When a (100) film of BaPd2Sb2 (about 7 Å thick) is calculated with vdW-DF3-opt1, the density of states within about 0.2 eV of the Fermi level is 0.716 states/eV per atom. When MnRhAs (P63mc, No. 186) is calculated with PET-OMat-S (machine-learned potential), the volume is 15.4 Å³ per atom. In the lab, MnRhAs (P-62m) shows a volume of 15.02 Å³/atom (diffraction). We ran r²SCAN-L on the (010) face of ordered Sn0.5Ge0.5Se0.5Te0.5 (R3m, No. 160) (10.4 Å film) and found that its electron affinity is 4.03 eV. We ran HSE on Sr2CaMgCl8 (Immm, No. 71) and found that its calculated band gap is 6.12 eV. We ran GGA-PBEsol on AgCuO2 (P63/mmc, No. 194) and found that its density of states within about 0.4 eV of the Fermi level is 0.599 states/eV per atom, its spin polarisation near the Fermi level is 13.99 % and its largest spin moment on one atom is 0.683 μB. We ran HSE on the neutral Mg_{Zn} defect (site 3 of 4) in MgCdZn4S6 (P3m1, No. 156) (36-atom cell) and found that its calculated widest gap near the Fermi level is 2.913 eV and its calculated gap between filled and empty levels is 2.913 eV. We ran r²SCAN+rVV10 on the neutral Vac_{K} defect (3-fold site) in K2PbSnAs2 (P3m1, No. 156) (24-atom cell) (remark: doubtful) and found that its net spin moment of the cell is 0.000 μB and its largest spin moment on one atom is 0.000 μB. When wolframite-type GaTaO4 is calculated with GGA-PBEsol, the shear modulus (Hill average) is 89.14 GPa, the Young's modulus (Hill average) is 234.6 GPa and the Poisson's ratio (Hill average) is 0.316. We ran SevenNet-l3i5 (machine-learned potential) on the neutral Vac_{Sc} defect (next to 1 As, 2 Bi and 3 Se) in Sc4BiAsSe2 (P2/m, No. 10) (32-atom cell, from the pure elements) and found that its defect formation energy is 1.80 eV. We ran rev-vdW-DF2+U on RbMnO2 (P-1, No. 2) (remark: not the ground state) and found that its largest spin moment on one atom is 3.840 μB. When the (010) face of InAu2SnBi (C2/m, No. 12) (4.4 Å film) is calculated with LDA, the work function is 4.10 eV. When a neutral Na interstitial in Rb3NaBe2F8 (P-3m1) (28-atom cell) is calculated with r²SCAN, the largest shift of a host atom is 1.185 Å. We ran HSE on In2Al3GaN6 (Pm, No. 6) and found that its energy of mixing from InGa2N3 and InAl2N3 in the Pmn21 structure is -4.400 meV/atom. We ran BEEF-vdW on D019 TiCo3 (P63/mmc, No. 194) and found that its net moment is 0.67 μB per atom. When the (10-10) face of Ca3Mg4 (P63/m, No. 176) (8.1 Å film) is calculated with GGA-PBEsol, the calculated band gap is 0.00 eV. When Si substituting for P (site 1 of 4) in Ga5AlP6 (Pmm2) (1 in 12) is calculated with r²SCAN+D4, the substitution energy is 2.49 eV.